Simulation summary

We ran TASK on the hafnium tin sulfide HfSnS4 (P2_1/m) and found that its electron effective mass is 0.96 m_e. We ran r²SCAN+SOC on the (110) surface plane of Ti-Mo-Pd compound Ti2MoPd (Fm-3m) (11.0 Å film) and found that its density of states within about 0.2 eV of the Fermi level is 0.714 states/eV per atom. We ran r²SCAN on Ga substituting for Pb in LiPbBr3 (P21/m) (1 in 6) and found that its net spin moment of the cell is 1 μB and its largest spin moment on one atom is 0.379 μB. When the Sc-Ru-In compound Sc3Ru4In (C2/m) is calculated with TASK, the density of states within about 0.4 eV of the Fermi level is 0.752 states/eV per atom. When the (110) surface plane of Zr-Ir-Cu-Al compound ZrIrCuAl (F-43m) (8.9 Å film) is calculated with WC, the work function is 3.9 eV. We ran r²SCAN on neutral antisite S on the Al sublattice (S_Al) in aluminum tin sulfide AlSnS2 (R-3m) (28-atom cell, from the pure elements) and found that its formation energy is 4.7 eV. When a 2D form of Ga3In3S2Te4 (Cm) (3 layers) is calculated with HSE06+D3, the ionization potential is 5.6 eV. When the W-Mo-Ir-Pt compound W2Mo2Ir3Pt (Pmm2) is calculated with r²SCAN+rVV10, the density of states within about 0.4 eV of the Fermi level is 0.539 states/eV per atom. We ran LDA on Sn substituting for Ga (Sn_Ga) in gallium selenide Ga2Se5 (I4/m) (1 in 8) (remark: doubtful: it includes the strain energy of another functional's geometry) and found that its substitution energy is 1.3 eV. When a neutral Se self-interstitial (Se_i) in Cd8Se5Te3 (P3m1) (48-atom cell, from the pure elements) is calculated with N12 (remark: doubtful: it includes the strain energy of another functional's geometry), the formation energy is 1.2 eV. When the (10-10) surface plane of yttrium aluminum telluride Y6AlTe2 (P-62m) (7.1 Å film) is calculated with HISS, the density of states within about 0.2 eV of the Fermi level is 0.806 states/eV per atom. We ran GGA-PBEsol on Te substituting for Sb (Te_Sb) (next to 1 Mo, 1 P and 2 W) in MoP2Sb2W (Cm) (8.33% Te) and found that its density of states within about 0.4 eV of the Fermi level is 0.292 states/eV per atom. We ran GGA-PBEsol on a neutral H vacancy (V_H) (14-fold site) in Br2H12Sr7 (P-6) (63-atom cell, from the pure elements) and found that its formation energy is 1.2 eV. When the Ti-Nb-Zn compound Ti2NbZn3 (P4/mmm) is calculated with r²SCAN, the lattice constant a is 2.835 Å, the lattice constant c is 11.50 Å, the density is 6.913 g/cm³, the mean distance to the nearest neighbour is 2.762 Å and the shortest distance between two atoms is 2.751 Å. We ran r²SCAN on the (001) surface plane of palladium selenide Pd5Se2 (C2/c) (10.9 Å film) and found that its mean distance to the nearest neighbour is 2.431 Å, its distance between the film's outermost nuclei is 10.59 Å and its shortest distance between two atoms is 2.361 Å. When Pt substituting for Ge (Pt_Ge) in germanium disulfide (GeS2) (P4_2/nmc) (1 in 8) is calculated with TPSS, the reflectance at 589 nm is 24.94 %, the refractive index at 589 nm is 2.893, the extinction coefficient at 589 nm is 0.512 and the refractive index at 193 nm is 1.926. When Hf substituting for La (Hf_La) in lanthanum platinum arsenide LaPtAs (P-6m2) (1 in 12) is calculated with vdW-DF-C09, the density of states within about 0.4 eV of the Fermi level is 0.405 states/eV per atom. When the CsH2N (010) surface (P2_1/m) (10.4 Å film) is calculated with HSE, the surface energy is 0.1 J/m2. When Os substituting for Co (Os_Co) in calcium cobalt nickel nitride Ca2CoNiN2 (Pmmm) (1 in 4) is calculated with GGA-PBEsol (remark: doubtful), the substitution energy is 1.0 eV. When the (100) surface plane of Ca-Pt-Al compound CaPtAl (P4/nmm) (6.3 Å film) is calculated with HSE, the work function is 3.4 eV. We ran PET-OMAD-S (machine-learned potential) on a neutral In-on-Hf antisite in HfPt4In (P21/m) (24-atom cell, from the pure elements) and found that its formation energy is 2.6 eV. When Ga substituting for Cd (Ga_Cd) (site 1 of 2) in cadmium zinc telluride Cd3ZnTe4 (I-42m) (1 in 12) is calculated with r²SCAN, the lattice constant a is 6.455 Å, the lattice constant c is 12.83 Å, the mean distance from the doped site to its 4 nearest neighbours is 2.809 Å and the change in volume per atom is -0.064 %. We ran HSE on the Cl3FK2V (010) surface (Immm) (9.8 Å film) (remark: not the ground state) and found that its electron affinity is 1.4 eV. We ran LDA (VWN) on Al substituting for Ga (Al_Ga) in β-copper gallium oxide (25% Al) and found that its calculated widest gap near the Fermi level is 0.248 eV and its calculated gap between filled and empty levels is 0.248 eV. In experiments on undoped CuGaO2 (Pna21), the band gap is 1.47 eV (powder, diffuse reflectance absorption edge).